Computed values

compound  space group  case  theory  remark  result  lab value
As2 Ca2 K1 Rb1  P4mm, tetragonal  -  evGW0@PBEsol  -  calculated band gap 2.2 eV  -
stannite CZGS  -  -1% isotropic strain within the (001) plane  hybrid DFT (HSE06)  without LO-TO splitting  highest Γ-point phonon frequency 393 cm-1  -
As1 O6 Sb1 Sn1  P312, trigonal  -  HISS  -  V/N 13 A^3/atom  -
HP3-silicon disulfide  -  [110], [001] shear strain component = +2.25%  DFT-PBEsol  -  lowest ω_opt(Γ) (< 0 if imaginary) 114.4 cm-1; average electronic part of the relative permittivity 5.513; n_avg (long-wavelength limit, mean over directions) 2.348  -
Fe1 Mn1  P4/mmm, tetragonal  -  DFT-PBEsol  -  mean density of states in a window of roughly ±0.4 eV centred on E_F 1.506 states/eV per atom  -
Ag2 As1 Ni2 P1  P4mm, tetragonal  -  PBEsol+DMFT  -  largest persistent d-electron local moment in the paramagnet 0.077 Bohr magnetons; largest equal-time local magnetic moment of any d shell 1.000 Bohr magnetons; ratio of the quasiparticle effective mass to the band mass 1.210  -
CoRh2Ni3Zn6  Immm  -  MACE-MPA-0 (machine-learned potential)  -  formation energy -0.3 eV atom⁻¹  -
Hg2 Se3 Te1 Zn2  R3m, rhombohedral  -  Stillinger-Weber (force field)  -  lowest ω_opt(Γ) (< 0 if imaginary) 35.99 cm-1  -
Au1 Ti1 Zn2  P4/mmm, tetragonal  -  r2SCAN+SOC  -  mean density of states in a window of roughly ±0.2 eV centred on E_F 0.852 states/eV per atom; mean magnitude of the group velocity on the Fermi surface 3.730 10⁵ m/s  -
As1 Ga2 In1 P2  Cm, monoclinic  -  hybrid DFT (HSE06)  -  m_e* 0.09 m_e  -
Cl2 Mn1 O2 Sr2  I4/mmm, tetragonal  -  DFT-PBEsol  -  C13 31.47 GPa; C33 75.52 GPa; C44 25.52 GPa; max. atomic spin moment m_s 3.481 Bohr magnetons; Hill-averaged Poisson ratio 0.247; longitudinal sound velocity v_l (polycrystalline) 4.697 km/s  -
In2 S1 Se2  Cm, monoclinic  -  rVV10  -  V/N 27 A^3/atom  -
Ag1 Cu5 Si1  P4/mmm, tetragonal  -  DFT-PBEsol  -  mean density of states in a window of roughly ±0.2 eV centred on E_F 0.341 states/eV per atom  -
chalcostibite CuSbS2  Pnma  -1.2% biaxial strain in the (100) plane  DFT-PBEsol  -  V/N 20 A^3/atom  unstrained CuSbS2 (Pnma): volume 20.69 Å³/atom (diffraction)
In2 S1 Sn1  I-42d, tetragonal  -  SOGGA  -  lowest ω_opt(Γ) (< 0 if imaginary) 34.05 cm-1  -
LuRhH6  R-3m  -  DFT (r2SCAN)  -  V/N 8 A^3/atom  -
Mg1 Se1 Te2 Zn2  P3m1, trigonal  +3.6% strain applied along the [0001] axis  MS-PBEl  -  V/N 29 A^3/atom  -
Al1 B2 Ga2 P5  R3m, rhombohedral  fixed Ga2AlB2As5 cell  DFT (r2SCAN)  without LO-TO splitting  highest Γ-point phonon frequency 688 cm-1  -
Fe2 Ga2 S5  P-3m1, trigonal  +2.4% strain applied along the [11-20] axis  rVV10  not the ground state  lowest ω_opt(Γ) (< 0 if imaginary) 35.13 cm-1  -
L12 Ni3Sn  Pm-3m  -  WC  -  mean density of states in a window of roughly ±0.2 eV centred on E_F 0.699 states/eV per atom; mean magnitude of the group velocity on the Fermi surface 1.469 10⁵ m/s  -
Cd3HgS2Te2  P3m1  +2% uniaxial strain along [0001], other dimensions held  MACE-MPA-0 (machine-learned potential)  -  lowest ω_opt(Γ) (< 0 if imaginary) 23.79 cm-1  -
Al2 La1 Pt2 Sc1  P-3m1, trigonal  -  hybrid DFT (HSE06)  -  V/N 20 A^3/atom  -
Ni1 Pt2 Ru1  Fm-3m, cubic  fixed RuNiAl2 cell  DFT-PBEsol  -  mean density of states in a window of roughly ±0.2 eV centred on E_F 1.235 states/eV per atom; mean magnitude of the group velocity on the Fermi surface 2.897 10⁵ m/s; DOS spin polarization near E_F -15.01 %; C11 277.3 GPa; C12 520.5 GPa; C44 194.2 GPa  -
Ba2 Mg1 S3  P-3m1, trigonal  -  DFT (r2SCAN)  without LO-TO splitting  highest Γ-point phonon frequency 295 cm-1  -